Computed values

When Al₅Zn₂ (space group C2/m) (-1.5% biaxial strain parallel to (001)) is calculated with PBE, the volume is 16.0 A^3/atom.
We ran PBEsol on C₇Nb₅Ta₂ (space group C2/m) (C2/m atomic arrangement with 48% mixed pairs) and found that its calculated E_gap is 0.00 eV.
When Tl3AsO3 (space group R3m) is calculated with MACE-MPA-0 (machine-learned potential), the E_form is -0.96 eV atom⁻¹.
In experiments on unstrained MgGeO3 (Pbca), the optical gap is 5.68 eV (polycrystal, 295 K, diffuse reflectance). When clinopyroxene MgGeO3 (space group C2/c) (+4.5% uniaxial strain along [001]) is calculated with HSE06@PBE, the calculated smallest direct gap is 4.252 eV.
We ran PBE on As₄In₅P (space group I4̄) (uniaxial strain ∥ [100]: -2%) and found that its energy difference ΔE with respect to the unstrained lattice is 1.830 meV/atom and its axial stress under uniaxial loading (tensile positive) is -1.003 GPa.
We ran PET-OMAD-S (machine-learned potential) on GaInN₄Sc₂ (space group Pmm2) (-0.5% biaxial strain parallel to (001)) and found that its energy difference ΔE with respect to the unstrained lattice is 0.740 meV/atom and its half-trace of the in-plane stress tensor (compression negative) is -2.140 GPa.
When Pb₄SSe₂Te (space group R3m) (-1% biaxial strain parallel to (0001)) is calculated with PBE, the calculated E_gap is 0.40 eV.
When lonsdaleite Ge (-2.4% biaxial strain parallel to (0001)) is calculated with PBE, the energy difference ΔE with respect to the unstrained lattice is 13.56 meV/atom and the half-trace of the in-plane stress tensor (compression negative) is -3.929 GPa.